crystal, space group, case, measured, functional, remark, result
B2 HfRu, -, -, volume = 16.90 Å³/atom (diffraction), SCAN, -, mean atomic volume 16.4 Å³/atom
Cl1 Cu3 S3 Te1, "R3m, No. 160", "+3% biaxial strain in the (0001) plane, other dimensions held", -, DFT-PBEsol, -, lowest zone-center optical phonon frequency (negative if imaginary) 65.97 cm^-1
Al1 Ga1 Sb2, "P-4m2, No. 115", -, -, DFT-PBEsol, -, orientationally averaged effective hole mass (harmonic average) 0.092 m_e; Voigt–Reuss–Hill shear modulus 29.99 GPa; Young's modulus E in the Hill approximation 75.71 GPa; elastic constant C11 98.64 GPa; elastic constant C12 21.79 GPa
H1 Li1 S1, "Ama2, No. 40", +6.75% shear strain between [001] and [010], -, DFT-PBEsol, without LO-TO splitting, highest phonon wavenumber at q = 0 (without LO–TO splitting) 2548 cm^-1
Cl3 Sc1, "R-3, No. 148", +1.5% biaxial strain in the (0001) plane, -, r2SCAN+rVV10, -, lowest zone-center optical phonon frequency (negative if imaginary) 82.94 cm^-1
Co2 Mn1, "P-3m1, No. 164", -, -, DFT (LDA), -, formation enthalpy -0.02 eV per atom
Mg1 Ti1, "Pm-3m, No. 221", -, -, DFT-r2SCAN, -, bulk modulus B_0 74 GPa
Ba2 O6 Ta1 Ti1, "P4/mmm, No. 123", "+2.4% biaxial strain in the (100) plane, other dimensions held", -, DFT-PBE, -, density of electronic states g(E) within roughly 0.2 eV on either side of the Fermi level 0.242 states/eV per atom
hexagonal-diamond Ge, -, -, "highest zone-centre phonon = 299 cm⁻¹ (4-layer polytype, powder, Raman)", DFT-PBE, without LO-TO splitting, highest phonon wavenumber at q = 0 (without LO–TO splitting) 284 cm^-1
Co2 P1, "Fm-3m, No. 225", -, -, DFT-r2SCAN, -, density of electronic states g(E) within roughly 0.2 eV on either side of the Fermi level 0.453 states/eV per atom; average Fermi velocity 5.592 10⁵ m/s
B2 TiRu, Pm-3m, +2.4% uniaxial strain along [110], -, DFT-PBE, -, density ρ 8.384 g/cm3; mean nearest-neighbour distance 2.645 Å; min. Ru–1NN distance 2.645 Å; longest Ru–neighbour distance in the first coordination sphere 2.707 Å; mean ε_trans -0.691 %
Hf2TiVN4, P4mm, -, -, AM05, -, density of electronic states g(E) within roughly 0.2 eV on either side of the Fermi level 0.503 states/eV per atom
Cl1 Sb1 Sr2, "P3m1, No. 156", -, -, DFT-r2SCAN, -, calculated smallest valence-to-conduction band gap at the same k-point 1.581 eV
titanite (CaTiSiO5), "C2/c, No. 15", +1.5% biaxial strain in the (100) plane, unstrained CaTiSiO5 (C2/c): volume = 11.49 Å³/atom (diffraction), DFT (LDA), -, mean atomic volume 11.4 Å³/atom
CuAu-ordered InGaP2, "P-4m2, No. 115", -, -, SevenNet-0 (machine-learned potential), -, elastic constant C44 30.88 GPa; Poisson's ratio (Voigt–Reuss–Hill average) 0.313; empirically estimated Vickers hardness 4.238 GPa; longitudinal sound velocity v_l (polycrystalline) 4.863 km s⁻¹; shear sound speed (polycrystalline) 2.538 km s⁻¹; Debye temperature (elastic) 295.2 K
Al1 As3 Ga1 In1, "Imm2, No. 44", -, -, PET-OMAD-S (machine-learned potential), -, mean atomic volume 24.5 Å³/atom
ZB InP, -, -, hole mass = 0.64 m_e (density-of-states), RPBE, -, orientationally averaged effective hole mass (harmonic average) 0.144 m_e
Co2 Ni1 Ru1 Si4, "R-3m, No. 166", -, -, BLYP, doubtful: it includes the strain energy of another functional's geometry, formation enthalpy -0.06 eV per atom
In4P3As, P-4m2, -, -, DFT-r2SCAN, without LO-TO splitting, highest phonon wavenumber at q = 0 (without LO–TO splitting) 327 cm^-1
Hf1 N2 Ti3, "Pmn2_1, No. 31", +1.2% biaxial strain in the (001) plane, -, DFT-PBEsol, -, mean atomic volume 12.9 Å³/atom
Mg7La, P4/mmm, +2% biaxial strain in the (001) plane, -, DFT-r2SCAN, -, electronic density of states at the Fermi level N(E_F) 0.525 states/eV per atom; energy relative to the unstrained structure 3.592 meV per atom; mean in-plane stress (negative in compression) 1.147 GPa
B2 AuMg, Pm-3m, -, -, MS2, -, density of electronic states g(E) within roughly 0.2 eV on either side of the Fermi level 0.279 states/eV per atom; average Fermi velocity 13.48 10⁵ m/s
B8 Eu1 Ni2 Y1, "I4/mmm, No. 139", -, -, PBE+U, -, formation enthalpy -0.48 eV per atom
S3 Se5 Sn4, "Cm, No. 8", -, -, MACE-MPA-0+D3(BJ) (machine-learned potential), -, Voigt–Reuss–Hill shear modulus 19.86 GPa; Young's modulus E in the Hill approximation 49.04 GPa; Poisson's ratio (Voigt–Reuss–Hill average) 0.234